Simulation summary

We ran r²SCAN on tetragonal Lu₂WO₆ in P4₂/mnm and found that its r2SCAN phonon thermal conductivity in the a direction at 300 K from Boltzmann transport theory is 10.72 W/(m·K), its b-axis κl at T = 300 K obtained by solving the BTE with the r²SCAN functional is 10.72 W/(m·K), its phonon thermal conductivity along the c axis at 300 K from r2SCAN Boltzmann transport calculations is 11.82 W/(m·K), its r2SCAN BTE mean free path Λ50 at 50% thermal conductivity accumulation at 300 K is 40.8 nm, its isotope-pure κph at T = 300 K, averaged over directions (BTE, r2SCAN) is 11.13 W/(m·K) and its four-phonon contribution to the total scattering rate of heat-carrying phonons at 300 K (BTE, r2SCAN) is 8.0 %. We ran r²SCAN on hexagonal NbSi₂ and found that its bandwidth of hyperbolic dispersion is 0.00 eV, its chroma √(a*² + b*²) is 3, its CIELAB lightness is 77, its a* (redness/greenness) is -3, its yellowness (b*) is -1 and its lowest plasma energy ħω_p over all polarisations is 3.10 eV. When a (102̄)-oriented double perovskite Sr₂CaTeO₆ surface is calculated with r²SCAN (remark: perhaps lowered by a distortion), the specific surface energy is 1.3 J/m². We ran r2SCAN+U on rhombohedral MgCrF₆ in R3̄ and found that its total magnetic moment per atom is 0.2 μB per atom. Measurements on MgNi2Sn (Fm-3m) find a volume of 14.17 Å³/atom (diffraction). We ran r2SCAN+rVV10 on L21 MgNi₂Sn and found that its volume per atom is 14 Å³/atom. When a (100)-oriented cubic PdSbSe surface in P2₁3 is calculated with PBEsol, the specific surface energy is 0.6 J/m². When orthorhombic K₂PdAs₂ in Cmcm is calculated with TASK, the computed VBM–CBM gap is 1.1 eV. When orthorhombic Rb₂Ag₂Zn in Immm is calculated with r²SCAN, the total magnetic moment per atom is 0.0 μB per atom. When monoclinic Al₅As₃Se₃ in Cm (carriers: both) is calculated with PBEsol, with HSE06's band energies, the μ(m*_DOS/m0)^(3/2) for holes is 43 cm²/Vs, the momentum relaxation time τm for holes is 5 fs, the thermopower magnitude at a hole density of 10¹⁸ cm⁻³ from the same model is 560 μV/K, the m*_DOS,h (HSE06 bands) is 2.82 mₑ and the ambipolar carrier mobility is 17.4 cm²/Vs. We ran r2SCAN with spin-orbit coupling on monoclinic In₂C₄As₂N₂H₁₆Se₇ in C2/c and found that its Rashba-like share of the spin pattern at the bottom of the conduction band (r2SCAN meta-GGA) is 0.00 % and its valence-band-edge valley splitting calculated with r²SCAN is 0.000 meV. We ran r2SCAN+U on monoclinic AgNiCo₃O₈ in C2/m and found that its computed VBM–CBM gap is 0.1 eV. We ran r²SCAN on a (112̄1)-oriented hexagonal ordered Sr₀.₅Ca₀.₅P surface in P6̄2m (remark: may be polar) and found that its specific surface energy is 0.9 J/m².